First-principles data

[DFT-r2SCAN] TiP-type ZrAs (space group P6₃/mmc, #194), 10 GPa: e-ph resistivity at 300 K (I ∥ ab) = 24.73 μΩ cm, phonon-limited electrical resistivity ρ_c at 300 K = 38.24 μΩ cm, electron-phonon coupling parameter = 0.214, 300 K electron mean free path = 10.00 nm [expt.: ZrAs (P63/mmc) at ambient pressure: resistivity 393 μΩ cm (powder, 300 K, four-lead)]
[DFT-r2SCAN] Ba1 Ga2 Pd2 Sc1 (space group P3̄m1, #164), at the lattice parameters of BaYPd₂Ga₂: e-ph resistivity at 300 K (I ∥ ab) = 40.70 μΩ cm, phonon-limited electrical resistivity ρ_c at 300 K = 252.2 μΩ cm, electron-phonon coupling parameter = 0.659, 300 K electron mean free path = 3.042 nm
[DFT-r2SCAN] C2 Hf4 Se1 Sn1 (space group P6̄m2, #187): e-ph resistivity at 300 K (I ∥ ab) = 15.24 μΩ cm, electron-phonon coupling parameter = 0.340, 300 K electron mean free path = 9.510 nm
[DFT-r2SCAN] Mo3 Ta1 (space group P4/nmm, #129): e-ph resistivity at 300 K (I ∥ ab) = 4.431 μΩ cm, phonon-limited electrical resistivity ρ_c at 300 K = 5.280 μΩ cm, electron-phonon coupling parameter = 0.199, 300 K electron mean free path = 23.32 nm
[DFT-r2SCAN] N1 Pd1 Ti2 (space group R3m, #160): e-ph resistivity at 300 K (I ∥ ab) = 42.69 μΩ cm, phonon-limited electrical resistivity ρ_c at 300 K = 178.5 μΩ cm, electron-phonon coupling parameter = 0.668, 300 K electron mean free path = 2.910 nm
[DFT-PBEsol] Cs1 Cu4 S3 (space group P4/mmm, #123) (remark: doubtful): e-ph resistivity at 300 K (I ∥ ab) = 60.51 μΩ cm, phonon-limited electrical resistivity ρ_c at 300 K = 770.7 μΩ cm, electron-phonon coupling parameter = 0.801, 300 K electron mean free path = 3.563 nm
[DFT-r2SCAN] HfZrMoPt (space group P4mm): e-ph resistivity at 300 K (I ∥ ab) = 17.46 μΩ cm, phonon-limited electrical resistivity ρ_c at 300 K = 23.16 μΩ cm, electron-phonon coupling parameter = 0.418, 300 K electron mean free path = 7.733 nm
[DFT-r2SCAN] Ga2 Mg1 Nb1 (space group P4/mmm, #123): e-ph resistivity at 300 K (I ∥ ab) = 27.35 μΩ cm, phonon-limited electrical resistivity ρ_c at 300 K = 19.51 μΩ cm, electron-phonon coupling parameter = 0.677, 300 K electron mean free path = 5.138 nm
[DFT-PBEsol] Co1 Pt1 Si4 (space group P4/mmm, #123), 6 GPa: e-ph resistivity at 300 K (I ∥ ab) = 12.07 μΩ cm, phonon-limited electrical resistivity ρ_c at 300 K = 16.69 μΩ cm, electron-phonon coupling parameter = 0.329, 300 K electron mean free path = 13.14 nm
[DFT-PBEsol] Cu2 Ge2 Mg1 Sr1 (space group P3̄m1, #164), at the lattice parameters of SrMgZn₂Ge₂: e-ph resistivity at 300 K (I ∥ ab) = 21.64 μΩ cm, phonon-limited electrical resistivity ρ_c at 300 K = 36.97 μΩ cm, electron-phonon coupling parameter = 0.439, 300 K electron mean free path = 6.575 nm
[DFT-r2SCAN] TiPd5Sb (space group P4/mmm): e-ph resistivity at 300 K (I ∥ ab) = 37.28 μΩ cm, phonon-limited electrical resistivity ρ_c at 300 K = 64.91 μΩ cm, electron-phonon coupling parameter = 0.184, 300 K electron mean free path = 10.37 nm
[DFT-r2SCAN] N2 Ta1 V1 (space group P6̄, #174) (remark: doubtful): e-ph resistivity at 300 K (I ∥ ab) = 55.12 μΩ cm, phonon-limited electrical resistivity ρ_c at 300 K = 90.25 μΩ cm, electron-phonon coupling parameter = 0.190, 300 K electron mean free path = 10.71 nm
[DFT-r2SCAN] Hf5 Sc1 (space group P6̄2m, #189): e-ph resistivity at 300 K (I ∥ ab) = 36.90 μΩ cm, phonon-limited electrical resistivity ρ_c at 300 K = 38.60 μΩ cm, electron-phonon coupling parameter = 0.312, 300 K electron mean free path = 5.181 nm
[DFT-r2SCAN] As1 Pd5 Zr1 (space group P4/mmm, #123): e-ph resistivity at 300 K (I ∥ ab) = 32.03 μΩ cm, phonon-limited electrical resistivity ρ_c at 300 K = 28.63 μΩ cm, electron-phonon coupling parameter = 0.224, 300 K electron mean free path = 10.04 nm
[DFT-PBEsol] Al1 Nb2 V3 (space group R3̄m, #166) (remark: doubtful): e-ph resistivity at 300 K (I ∥ ab) = 104.2 μΩ cm, phonon-limited electrical resistivity ρ_c at 300 K = 79.96 μΩ cm, electron-phonon coupling parameter = 1.487, 300 K electron mean free path = 1.271 nm
[DFT-r2SCAN] P1 Sn1 Sr1 (space group P4/nmm, #129): e-ph resistivity at 300 K (I ∥ ab) = 35.00 μΩ cm, phonon-limited electrical resistivity ρ_c at 300 K = 205.5 μΩ cm, electron-phonon coupling parameter = 0.625, 300 K electron mean free path = 5.615 nm [expt.: electron–phonon coupling constant 0.55 (tetragonal CaGaN type, single crystal, by McMillan's formula, heat capacity with inverted McMillan formula)]
[DFT-r2SCAN] BaScPt2Zn (space group I-4m2): e-ph resistivity at 300 K (I ∥ ab) = 36.44 μΩ cm, phonon-limited electrical resistivity ρ_c at 300 K = 27.29 μΩ cm, electron-phonon coupling parameter = 0.338, 300 K electron mean free path = 6.351 nm
[DFT-r2SCAN] C2 Ge1 Nb4 Zn1 (space group P6̄m2, #187): e-ph resistivity at 300 K (I ∥ ab) = 74.65 μΩ cm, phonon-limited electrical resistivity ρ_c at 300 K = 111.1 μΩ cm, electron-phonon coupling parameter = 0.605, 300 K electron mean free path = 3.216 nm
[DFT-PBEsol] As1 Nb3 P2 (space group P6̄m2, #187) (remark: doubtful): e-ph resistivity at 300 K (I ∥ ab) = 31.77 μΩ cm, phonon-limited electrical resistivity ρ_c at 300 K = 14.51 μΩ cm, electron-phonon coupling parameter = 0.089, 300 K electron mean free path = 20.97 nm
[DFT-PBEsol] B4 Ta1 V1 (space group P6/mmm, #191), superlattice, 1/1 stacking (remark: doubtful: two programs disagree under PBEsol): e-ph resistivity at 300 K (I ∥ ab) = 9.506 μΩ cm, phonon-limited electrical resistivity ρ_c at 300 K = 11.88 μΩ cm, electron-phonon coupling parameter = 0.473
[DFT-r2SCAN] Au2 Ga2 Hf1 La1 (space group P6̄m2, #187): e-ph resistivity at 300 K (I ∥ ab) = 50.92 μΩ cm, phonon-limited electrical resistivity ρ_c at 300 K = 74.40 μΩ cm, electron-phonon coupling parameter = 0.634, 300 K electron mean free path = 4.085 nm
[DFT-PBEsol] AlNb2B6 (space group P6/mmm): e-ph resistivity at 300 K (I ∥ ab) = 12.80 μΩ cm, phonon-limited electrical resistivity ρ_c at 300 K = 19.76 μΩ cm, electron-phonon coupling parameter = 0.505, 300 K electron mean free path = 8.135 nm
[DFT-PBEsol] TiHfSb (space group I4mm), on the lattice of TiNbSb: e-ph resistivity at 300 K (I ∥ ab) = 47.59 μΩ cm, phonon-limited electrical resistivity ρ_c at 300 K = 23.69 μΩ cm, electron-phonon coupling parameter = 0.380, 300 K electron mean free path = 3.989 nm
[DFT-r2SCAN] Au1 In2 Pt1 Ti2 (space group P6̄m2, #187): e-ph resistivity at 300 K (I ∥ ab) = 77.59 μΩ cm, phonon-limited electrical resistivity ρ_c at 300 K = 18.11 μΩ cm, electron-phonon coupling parameter = 0.571, 300 K electron mean free path = 3.066 nm
[DFT-r2SCAN] Ag3 Cu1 (space group P4/mmm, #123): e-ph resistivity at 300 K (I ∥ ab) = 2.329 μΩ cm, phonon-limited electrical resistivity ρ_c at 300 K = 2.443 μΩ cm, electron-phonon coupling parameter = 0.164, 300 K electron mean free path = 37.75 nm
[DFT-r2SCAN] ZrPd2Cu (space group I4/mmm), on the lattice of ZrPd2Au: e-ph resistivity at 300 K (I ∥ ab) = 14.13 μΩ cm, phonon-limited electrical resistivity ρ_c at 300 K = 16.02 μΩ cm, electron-phonon coupling parameter = 0.231, 300 K electron mean free path = 10.64 nm
[DFT-r2SCAN] Re3 Ru5 (space group P6̄m2, #187): e-ph resistivity at 300 K (I ∥ ab) = 10.05 μΩ cm, phonon-limited electrical resistivity ρ_c at 300 K = 14.64 μΩ cm, electron-phonon coupling parameter = 0.501, 300 K electron mean free path = 7.426 nm
[DFT-r2SCAN] Hf1 Mg1 Pt2 Sr1 (space group I4̄m2, #119): e-ph resistivity at 300 K (I ∥ ab) = 27.57 μΩ cm, phonon-limited electrical resistivity ρ_c at 300 K = 41.39 μΩ cm, electron-phonon coupling parameter = 0.326, 300 K electron mean free path = 6.375 nm
[DFT-r2SCAN] TiPdP (space group P-62m), on the lattice of ScPdP (remark: doubtful): e-ph resistivity at 300 K (I ∥ ab) = 328.9 μΩ cm, phonon-limited electrical resistivity ρ_c at 300 K = 301.6 μΩ cm, electron-phonon coupling parameter = 1.375, 300 K electron mean free path = 0.760 nm
[DFT-r2SCAN] Au1 Ga1 Hf4 (space group I422, #97) (remark: doubtful): e-ph resistivity at 300 K (I ∥ ab) = 198.1 μΩ cm, phonon-limited electrical resistivity ρ_c at 300 K = 58.77 μΩ cm, electron-phonon coupling parameter = 1.142, 300 K electron mean free path = 1.312 nm
[DFT-r2SCAN] In1 Li2 Pt1 (space group P4/mmm, #123), at the lattice parameters of PtAu₂In: e-ph resistivity at 300 K (I ∥ ab) = 13.64 μΩ cm, phonon-limited electrical resistivity ρ_c at 300 K = 23.64 μΩ cm, electron-phonon coupling parameter = 0.589, 300 K electron mean free path = 7.447 nm
[DFT-r2SCAN] BaAg2PtAu (space group I4mm), on the lattice of BaMg2PtAu: e-ph resistivity at 300 K (I ∥ ab) = 20.86 μΩ cm, phonon-limited electrical resistivity ρ_c at 300 K = 11.98 μΩ cm, electron-phonon coupling parameter = 0.259, 300 K electron mean free path = 13.19 nm